scandium gallium aluminum nitride (ScGaAl<sub>2</sub>N<sub>4</sub>) in P-42m, tetragonal
functional: DFT (PBEsol)
compression modulus: 180 GPa

Ti<sub>2</sub>Ta<sub>2</sub>Ru intermetallic in I4/mmm, tetragonal
functional: PET-OMat-S (machine-learned potential)
compression modulus: 172 GPa

titanium iridium germanide (Ti<sub>3</sub>Ir<sub>2</sub>Ge<sub>3</sub>) in P-62m, hexagonal
functional: DFT (PBEsol)
V/N: 15.5 A^3/atom

LiBF4 in Cmcm
functional: DFT (PBEsol)
V/N: 11.0 A^3/atom
experiment: LiBF4 (P3121): volume 12.67 Å³/atom (200 K, diffraction)

Mo<sub>2</sub>GaC MAX phase in P6<sub>3</sub>/mmc, hexagonal, -1% uniaxial strain along [1-100]
functional: DFT (PBEsol)
min. optical phonon freq. at Γ (imag. as negative): 80.12 1/cm

Sr<sub>2</sub>YScAg<sub>4</sub>Zn<sub>2</sub> in C222, orthorhombic
functional: PET-OMat-S (machine-learned potential)
enthalpy of formation: -0.23 eV per atom

ordered W<sub>0.5</sub>Mo<sub>0.5</sub>Te<sub>2</sub> in R3m, rhombohedral
functional: r2SCAN meta-GGA
remark: doubtful: it includes the strain energy of another functional's geometry
enthalpy of formation: -0.19 eV per atom

gold indium antimonide (AuInSb) in R-3m, rhombohedral
functional: MACE-MPA-0 (machine-learned potential)
elastic stiffness constant C<sub>44</sub>: 14.58 GPa
Poisson's ratio (Voigt–Reuss–Hill average): 0.443
longitudinal wave speed c<sub>L</sub> in a polycrystal: 2.799 km s⁻¹
speed of sound (shear waves, polycrystal): 0.894 km s⁻¹
θ<sub>D</sub> from elastic constants: 102.4 K